optB88-vdW predicts that LiBiZr₂O₆ (space group P4/mmm) has a CBM effective mass of 0.46 m0.

MACE-MPA-0 (machine-learned potential) gives LiCoF₄ (space group P2₁/c) (-2% axial strain in the [100] direction) (remark: not the ground state) an elastic strain energy of 0.806 meV/atom and a σ (uniaxial, tension positive) of -1.133 GPa.

r2SCAN+rVV10 gives SnO (space group Cmce) (optimized from Cmce configuration 1) a calculated bandgap energy of 1.59 eV. Experiment gives SnO (P4/nmm) a band gap of 0.7 eV.

PET-MAD-S 1.6+D3(BJ) (machine-learned potential) predicts that W₂Mo₂S₅Se₃ (space group P3m1) (biaxial ε∥ = +3.6%, (0001) plane) has a volume of 20.0 A^3/atom.

PBEsol gives YCu₄Al₈ (space group I4/mmm) ((001)-plane biaxial strain: +3%, cell clamped out of plane) a calculated bandgap energy of 0.00 eV.

PBEsol gives Al₂Ga₂P₃As (space group Pm) (at p = 1.5 GPa) a longest center-to-vertex distance in the Ga coordination polyhedron of 2.431 Å and a volumetric change of -1.748 %.

TPSS predicts that PdNi (space group R3̄m) has an electronic density of states near the Fermi level (within about 0.2 eV) of 1.331 states/eV per atom, an avg. Fermi velocity vF of 3.120 10⁵ m/s, a spin polarization near EF of -74.97 % and a largest atomic spin magnetic moment of 0.822 μB.

LDA predicts that ordered Ti₀.₅Zr₀.₅C (space group P4/mmm) has a volume of 11.2 A^3/atom.